When AlB2-type HfB₂ (space group P6/mmm, No. 191) is calculated with MACE-MPA-0 (machine-learned potential), the volume is 10 Å³ per atom. Experimentally, it has a volume of 9.90 Å³/atom (diffraction).
When Heusler Co₂MnGa (space group Fm3̄m, No. 225) (under uniaxial strain of -0.8% in the [110] direction) is calculated with r2SCAN meta-GGA, the net magnetic moment is 1.1 μB per atom. Measurements on unstrained Co2MnGa (L21 full Heusler (Cu2MnAl type), Fm-3m) find a saturation moment per atom of 1.012 μB (magnetometry).
When WMo₂Al₈ (space group C2/m, No. 12) is calculated with r2SCAN meta-GGA, the density of states within about 0.4 eV of the Fermi level is 0.167 states/eV per atom.
We ran r2SCAN meta-GGA on RuPt2NiAl4 (space group Cmmm) (-2% biaxial strain in the (010) plane) and found that its lattice constant a is 5.624 Å, its lattice constant b is 12.47 Å, its lattice constant c is 3.009 Å, its density is 10.35 g/cm³, its mean distance to the nearest neighbour is 2.539 Å and its shortest distance from Ru to its first shell of neighbours is 2.534 Å.
When Si₂H₂Cl₄ (space group P2₁/c, No. 14) is calculated with PBEsol+D3(BJ), the mean electron effective mass is 1.69 electron masses.
We ran r2SCAN meta-GGA on Sr₂Li₂TiSe₅ (space group C2/m, No. 12) and found that its hole mass (harmonic mean over directions) is 0.529 m_e.
We ran r2SCAN meta-GGA on WPt₆Zn (space group P4/mmm, No. 123) and found that its formation energy is -0.4 eV per atom.
When Hf₂ZrS₃Se₃ (space group Cm, No. 8) is calculated with DFT-LDA, the computed smallest direct gap is 0.589 eV.
When ICl₃ (space group P1̄, No. 2) (pressure: 1.5 GPa) is calculated with r2SCAN+rVV10 (remark: doubtful), the mean electron effective mass is 0.57 electron masses.
When K₃BrI₂ (space group Imm2, No. 44) is calculated with DFT (PBEsol) (remark: without LO-TO splitting), the highest zone-center phonon frequency is 121 cm⁻¹.
When SiGe7 (space group P-4m2) (at 1.5 GPa) is calculated with rSCAN, the computed smallest direct gap is 0.796 eV.
We ran HSE06 hybrid DFT on HgS (space group Pm3̄m, No. 221) (in the PbS lattice) and found that its computed band gap is 0.0 eV. In the lab, unstrained HgS (red, P3121) shows a band gap of 2.07 eV.
When WZrS₄ (space group Cmm2, No. 35) is calculated with rSCAN, the computed band gap is 0.0 eV.
We ran r2SCAN meta-GGA on NaYIn2I6 (space group R3) and found that its shear modulus (Hill average) is 4.18 GPa, its Young's modulus (Hill average) is 11.36 GPa, its elastic constant C11 is 20.74 GPa, its elastic constant C12 is 14.63 GPa and its elastic constant C13 is 9.94 GPa.
We ran SevenNet-l3i5 (machine-learned potential) on Hf2InTe4 (space group P2/m) (+2% uniaxial strain along [010]) and found that its energy relative to the unstrained cell is 1.547 meV/atom and its uniaxial stress, positive in tension is 0.712 GPa.
We ran HSE06 hybrid DFT on GaBN2 (space group Aem2) and found that its computed band gap is 3.9 eV.
When TiHfSn₂S₈ (space group P2/m, No. 10) is calculated with HSE06+D3(BJ), the computed band gap is 0.6 eV.
We ran MACE-MPA-0 (machine-learned potential) on La₂PdZnSb₂O₂ (space group P4̄m2, No. 115) and found that its elastic constant C44 is 31.44 GPa, its Poisson's ratio (Hill average) is 0.334, its longitudinal speed of sound in a polycrystal is 4.056 km/s, its transverse speed of sound in a polycrystal is 2.027 km/s and its elastic Debye temperature is 246.0 K.
We ran MS1 on In₂Al₂NAs₃ (space group Pmm2, No. 25) (in the In₂Al₂NP₃ lattice) and found that its density of states within about 0.2 eV of the Fermi level is 0.023 states/eV per atom.
When In₂Al₄P₅Sb (space group P3m1, No. 156) (ε_biax = +1.5% in the (101̄0) plane, all other strains zero) is calculated with r2SCAN meta-GGA, the energy relative to the unstrained cell is 5.828 meV/atom and the mean in-plane stress, positive in tension is 2.582 GPa.
We ran vdW-DF-cx on ScGa (space group Pnma, No. 62) and found that its density of states within about 0.2 eV of the Fermi level is 0.807 states/eV per atom.
We ran WC on ZrCo2P2 (space group I4/mmm) and found that its volume is 13 Å³ per atom.
We ran rev-vdW-DF2 on WSe₂ (space group P6̄m2, No. 187) and found that its computed band gap is 1.0 eV. In experiments on WSe2 (P63/mmc), the band gap is 1.2 eV (indirect).
When Sn₂C₁₁Si (space group R3m, No. 160) is calculated with DFT-LDA (remark: doubtful), the density of states within about 0.4 eV of the Fermi level is 0.071 states/eV per atom.
When BaCa₃Se₄ (space group Cmmm, No. 65) (in the BaCa₃S₄ lattice) is calculated with DFT (PBEsol), the bulk modulus is 77 GPa.
We ran PET-MAD-S 1.6 (machine-learned potential) on CaCu2Si2 (space group I4/mmm) and found that its volume is 16 Å³ per atom. In the lab, CaCu2Si2 (I4/mmm) shows a volume of 16.32 Å³/atom (diffraction).
We ran PET-OMAD-S (machine-learned potential) on In₂AlGaTe₄ (space group Cm, No. 8) and found that its lowest optical phonon at the zone centre (negative if imaginary) is 18.19 cm⁻¹.
We ran HSE06 hybrid DFT on ZnSiP2 (space group Pna21) and found that its computed smallest direct gap is 2.269 eV. As measured, ZnSiP2 (I-42d) has a smallest direct gap of 2.96 eV (300 K, electroreflectance).
When Ga₂BN₃ (space group Imm2, No. 44) (pressure: 10 GPa) is calculated with r2SCAN meta-GGA, the computed band gap is 3.4 eV.
We ran r2SCAN meta-GGA on IrSi₂ (space group Fm3̄m, No. 225) and found that its density is 9.006 g/cm³, its mean distance to the nearest neighbour is 2.459 Å, its lattice constant a is 5.679 Å and its mean distance from the Si site to its 4 nearest neighbours is 2.459 Å.
When Li₂PbSnS₂Se₂ (space group P2, No. 3) is calculated with HSE06 hybrid DFT, the lattice constant a is 6.810 Å, the lattice constant b is 6.866 Å, the lattice constant c is 8.221 Å, the density is 4.855 g/cm³, the mean distance to the nearest neighbour is 2.507 Å and the β of the conventional cell is 90.19 °.
When Cd₅S₃SeTe (space group R3m, No. 160) is calculated with SOGGA11, the density of states within about 0.2 eV of the Fermi level is 0.104 states/eV per atom.